Task: estimate the MACE-MPA-0 (machine-learned potential) result for Rb₂PbO₂ (No. 19) (remark: without LO-TO splitting).
Answer: top zone-centre optical mode 489 cm⁻¹

Task: estimate the SevenNet-0 (machine-learned potential) result for NiW₂ (No. 225) (remark: without LO-TO splitting).
Answer: top zone-centre optical mode 250 cm⁻¹

Measurements on unstrained BN (hexagonal layered (h-BN), P63/mmc) find a highest zone-centre phonon of 1365 cm⁻¹ (powder, Raman spectroscopy).
Q: What does r²SCAN+D3(BJ)-ATM give for w-BN (ε_biax = +1.6% in the (10-10) plane) (remark: without LO-TO splitting)?
A: The top zone-centre optical mode is 1128 cm⁻¹.

Task: estimate the PET-OMAD-S+D3(BJ) (machine-learned potential) result for a two-dimensional crystal of BiSbTe₃ (in-plane strain: -1.5%, biaxial) (remark: without LO-TO splitting).
Answer: top zone-centre optical mode 186 cm⁻¹

Task: estimate the PET-OMat-S (machine-learned potential) result for Hg₂SSe (No. 8) (remark: without LO-TO splitting).
Answer: top zone-centre optical mode 237 cm⁻¹

In experiments on AlN (F-43m), the highest zone-centre phonon is 646 cm⁻¹ (film, infrared spectroscopic ellipsometry).
Task: estimate the MEAM (force field) result for wurtzite AlN (No. 186) (ε_biax = +0.8% in the (11-20) plane) (remark: without LO-TO splitting).
Answer: top zone-centre optical mode 797 cm⁻¹

Task: estimate the PBE result for In₂PSb (No. 160) (remark: without LO-TO splitting).
Answer: top zone-centre optical mode 282 cm⁻¹

Q: What does LDA give for Ga₂TeSe (No. 160) (remark: without LO-TO splitting)?
A: The top zone-centre optical mode is 294 cm⁻¹.

Q: What does PBEsol give for YAl3N4 (P3m1) (remark: without LO-TO splitting)?
A: The top zone-centre optical mode is 804 cm⁻¹.

Task: estimate the PET-OMAD-S (machine-learned potential) result for Al₂PAs (No. 160) (remark: without LO-TO splitting).
Answer: top zone-centre optical mode 412 cm⁻¹

Task: estimate the PET-OMat-S (machine-learned potential) result for TiNbMo₂ (No. 12) (remark: without LO-TO splitting).
Answer: top zone-centre optical mode 246 cm⁻¹

Measurements on CrSi2 (P6222) find a highest zone-centre phonon of 456 cm⁻¹ (the highest Raman-active mode, at 295 K, by Raman spectroscopy, on a single crystal).
Task: estimate the PBEsol result for CrSi2 (P6422) (+1.2% uniaxial strain along [0001]) (remark: without LO-TO splitting).
Answer: top zone-centre optical mode 475 cm⁻¹